L12 TaCo₃, (111)-plane biaxial strain: -1.5% by CHGNet 0.3.0 (machine-learned potential) => energy relative to the unstrained structure 6.347 meV atom⁻¹, average in-plane normal stress (+ tensile, − compressive) -5.855 GPa
Mg₄LaCo [P6̄2m] by PBE => net spin moment 0.02 μB per atom
Mg₂ZnO₃ [P3̄m1], (112̄0)-plane biaxial strain: -1% by PBEsol => volume 9.3 Å^3/atom
GeSb₂Te₄, 2D sheet by LDA (remark: doubtful) => electron affinity (EA) 4.83 eV
WMo₂ReS₈ [Pmm2], +1% uniaxial strain parallel to [100] by revPBE => average DOS within approximately ±0.4 eV of the Fermi level 0.253 states/eV per atom
ScIn₃O₆ [R3] by SevenNet-l3i5 (machine-learned potential) => C44 60.61 GPa, νH 0.326, longitudinal sound velocity vl (polycrystalline) 6.171 km/s, polycrystalline transverse sound velocity 3.133 km/s, Debye temperature derived from elastic moduli 445.4 K
Na4FeO3 [Cc], spins alternating (001) planes by r2SCAN => volume 14.6 Å^3/atom [measured: Na4FeO3 (Cc): volume = 14.99 Å³/atom (diffraction)]
HfNb₃WC₅ [R3m] by PBEsol => average DOS within approximately ±0.2 eV of the Fermi level 0.306 states/eV per atom
ordered Si₀.₅Ge₂.₅N₄ [Pm], uniaxial ε_[010] = -1.5%, ε⊥ = 0 by HSE06@PBE => calculated band-gap energy 4.15 eV
ordered Ga₀.₃₇₅Al₀.₆₂₅N [Cm], (001)-plane biaxial strain: -1.5% by PBEsol => unit-cell edge length a 20.68 Å, unit-cell edge length b 3.092 Å, c lattice constant 5.475 Å, mass per unit volume 4.472 g cm⁻³, mean nearest-neighbor separation 1.890 Å, shortest bond length from Al to its first coordination sphere 1.878 Å
Ta₃TiSi₈ [C222], +1.2% uniaxial strain parallel to [010] by PBEsol => volume 14.3 Å^3/atom
ordered Ta₀.₂Nb₀.₈N [R3̄m] by SevenNet-0 (machine-learned potential) => volume 11.2 Å^3/atom
beta-Co by PBEsol => volume 10.4 Å^3/atom [measured: volume = 11.13 Å³/atom (291 K, diffraction)]
MgSiO₃ [R3c], -0.8% uniaxial strain parallel to [11̄00] by rigid-ion Morse (force field) => volume 8.9 Å^3/atom [measured: unstrained MgSiO3 (Pbca): volume = 10.39 Å³/atom (diffraction)]
hexagonal Li₃Sb [P6₃/mmc], at 4.5 GPa by PBE => volume 17.6 Å^3/atom [measured: Li3Sb (P63/mmc) at ambient pressure: volume = 19.88 Å³/atom (diffraction)]
AlNbO₄ [P4̄m2] by PET-OMat-S (machine-learned potential) => volume 10.3 Å^3/atom
trigonal Te [P3221] by LDA => volume 31.0 Å^3/atom [measured: volume = 33.94 Å³/atom (diffraction)]
Mg₃VRhO₆ [R3̄c] by r2SCAN => net spin moment 0.18 μB per atom
CuCrS₂ [R3̄m] by PBE (remark: doubtful: it includes the strain energy of another functional's geometry) => E_f -0.50 eV atom⁻¹
LaRu₂As₂ [I4/mmm] by r2SCAN => frequency of the lowest Γ-point optical mode (negative values denote imaginary frequencies) 89.07 cm⁻¹
SrLuNi4O7 [Cmc21] by r2SCAN => highest spin magnetic moment among all atomic sites 1.820 μB
SrZnVF₇ [C2] by PBE+U => highest spin magnetic moment among all atomic sites 1.900 μB
Li₂GeS₃ [Cc] by PET-OMat-S+D3(BJ) (machine-learned potential) => Hill-averaged shear modulus GH 17.27 GPa, Young's modulus (Voigt–Reuss–Hill average) 45.18 GPa
LiSr2Ge3 [Pnnm] by PBE => average DOS within approximately ±0.4 eV of the Fermi level 0.239 states/eV per atom
PdAg₂Cu₃Sn₂ [Pm], -1.6% uniaxial strain parallel to [100] by PBE => average DOS within approximately ±0.2 eV of the Fermi level 0.321 states/eV per atom, uniaxial stress σ (positive in tension) -1.108 GPa
TiCu3O4 [P2/m] by LAK => net spin moment 0.12 μB per atom
BaSrTi2O6 [P4mm], -1.5% biaxial strain in the (001) plane by PBE0 => calculated direct gap Eg,dir 4.652 eV [measured: BaSrTi2O6 (alloy, Pm-3m): smallest direct gap = 3.96 eV (film, optical transmittance)]
AgBiNCl [R3m] by rev-vdW-DF2 => unit-cell edge length a 3.633 Å, c lattice constant 20.51 Å, mass per unit volume 7.785 g cm⁻³, mean nearest-neighbor separation 2.517 Å, shortest bond length from Cl to its first coordination sphere 2.708 Å, longest Cl–neighbour distance in the first coordination sphere 2.708 Å
VFe₅Co₄ [P4/mmm] by revPBE (remark: doubtful) => calculated band-gap energy 0.00 eV
Ti₂Se₂STe [P3m1], at 8 GPa by PBE+D3(BJ) => unit-cell edge length a 3.318 Å, c lattice constant 11.84 Å, mass per unit volume 6.082 g cm⁻³, mean nearest-neighbor separation 2.498 Å, shortest bond length from S to its first coordination sphere 2.373 Å, longest S–neighbour distance in the first coordination sphere 2.373 Å
rock-salt SnS [Fm3̄m], same cell size and shape as PbS by PBEsol => mean nearest-neighbor separation 2.950 Å, mean bond length between the Sn site and its 6 nearest neighbours 2.950 Å
cubic perovskite PbZrO₃ by PBE => volume 14.6 Å^3/atom [measured: PbZrO3 (Pbam): volume = 14.27 Å³/atom (100 K, diffraction)]